First-principles data

Sc4Au6CuPd in I4mm by SevenNet-0 (machine-learned potential) => heat of formation -0.78 eV per atom
Au3Ag4 in Immm, +3.6% uniaxial strain along [010], other dimensions held by SOGGA => DOS near E_F (about ±0.2 eV) 0.246 states/eV per atom, energy difference ΔE with respect to the unstrained lattice 10.96 meV atom⁻¹, stress along the uniaxial loading direction (positive for tension) 5.727 GPa
tungsten nickel gallium carbide W4NiGaC2 in P-6m2, no. 187 by DFT-LDA => volume 12.6 Å^3/atom
L12 NbRu3 in Pm-3m, +2% uniaxial strain along [001] by HSE => volume 14.3 Å^3/atom
AlHO2 in R3m, no. 160 by PET-OMAD-S (machine-learned potential) => volume 7.7 Å^3/atom [observed: AlHO2 (Pnma): volume = 7.38 Å³/atom (diffraction)]
silver(II) sulfate (AgSO4) in I-4, no. 82 by MACE-MPA-0 (machine-learned potential) (remark: doubtful: it relaxed to a cell whose proportions differ from the given one's by over 8%) => lowest ω_opt(Γ) (< 0 if imaginary) 33.23 cm^-1
B2O5PbSZr in P1, no. 1 by r²SCAN => average S nearest-neighbor distance 1.859 Å
titanium vanadium gallium nitride Ti3VGa2N2 in P3m1, no. 156 by SG4 => volume 12.3 Å^3/atom